Computed values

ordered AlTa₀.₅Nb₀.₅O₄ (Cm, monoclinic)
functional: PBE
volume: 12.3 Å³/atom

FeSb2 (Pnnm)
functional: SevenNet-l3i5 (machine-learned potential)
volume: 20.2 Å³/atom
experiment: volume = 20.32 Å³/atom (diffraction)

NaHg2 (P6/mmm)
functional: PBE
volume: 25.8 Å³/atom
experiment: volume = 23.58 Å³/atom (diffraction)

ordered InGa₀.₅Al₀.₅BAs₃ (Cm, monoclinic)
functional: PET-MAD-S 1.6 (machine-learned potential)
volume: 21.0 Å³/atom

O₄TiV (Cmmm, orthorhombic)
functional: PBE
volume: 10.4 Å³/atom

CN₃Zr₄ (Pm-3m, cubic)
functional: MACE-MPA-0 (machine-learned potential)
volume: 12.4 Å³/atom

Y2Sc3AlN6 (Pmmm)
functional: PBE
volume: 12.3 Å³/atom

MgO₆Sn₅ (Pmm2, orthorhombic)
functional: rVV10
volume: 18.6 Å³/atom

GeN₂OSi (Cm, monoclinic)
functional: PBEsol
volume: 12.8 Å³/atom

ordered Ga₀.₇₅Al₀.₂₅P₀.₂₅As₀.₇₅ (Cm, monoclinic)
functional: PET-OMat-S (machine-learned potential)
volume: 23.0 Å³/atom

GeSSc₂SeTe₂ (Imm2, orthorhombic)
functional: PBEsol
volume: 24.9 Å³/atom

ordered BaSe₀.₂₅S₁.₇₅ (P1, triclinic)
functional: LDA
volume: 27.7 Å³/atom